Simulation summary

When C22H12N2O2S (P-1) at ambient pressure is measured, the volume is 10.21 Å³/atom (173 K, diffraction). At the r2SCAN+D3(BJ) level, C22H12N2O2S in P-1 (at 1.5 GPa) shows a volume per atom of 9 Å^3/atom.
According to HSE06, NiAgCu6 in P2/m (at 7.5 GPa) has a computed E_gap of 0.0 eV.
At the PBEsol level, AlAuNiPd3 in P-6m2 shows a unit cell dimension a of 4.370 Å, a lattice parameter c of 5.230 Å, a D_calc of 11.56 g/cm³ and an average nearest-neighbor distance ⟨dNN⟩ of 2.537 Å.
At the DD-r2SCANH level, CH4N2Se in P21212 (at 3 GPa) shows a computed smallest valence-to-conduction band gap at the same k-point of 5.003 eV.
At the TASK level, Cl6CsRe in R-3m (at 3 GPa) shows a total magnetic moment per atom of 0.3 μB per atom.
At the LDA level, CoHfMnPt in Pmmm shows a volume per atom of 14 Å^3/atom.
According to HSE06@PBE, pyrite-type MgSe2 in Pa-3 has a computed smallest valence-to-conduction band gap at the same k-point of 2.745 eV.
According to r2SCAN+D3(BJ), Pt2SSe5Sn in P3m1 (-1.2% biaxial strain in the (0001) plane) has an E(ε) − E(0) of 3.385 meV per atom and an avg. in-plane stress (+ = tension) of -2.049 GPa.
According to HSE06, HgS2Se3Zn4 in R3m (-1.6% biaxial strain in the (10-10) plane) has a computed smallest valence-to-conduction band gap at the same k-point of 1.865 eV, an E(ε) − E(0) of 4.339 meV per atom and an avg. in-plane stress (+ = tension) of -1.808 GPa.
At the LDA level, CaHfO3 in R-3 shows a volume per atom of 13 Å^3/atom.
According to GFN1-xTB (tight binding), ordered Sn0.4Ge0.3Si0.3 in Imm2 (-1.5% biaxial strain in the (001) plane) has an E(ε) − E(0) of 2.976 meV per atom and an avg. in-plane stress (+ = tension) of -1.165 GPa.
According to PBEsol, Sr4Hf3O10 in I4/mmm (at 15 GPa) has a directionally averaged hole effective mass (harmonic mean) of 1.284 m_e.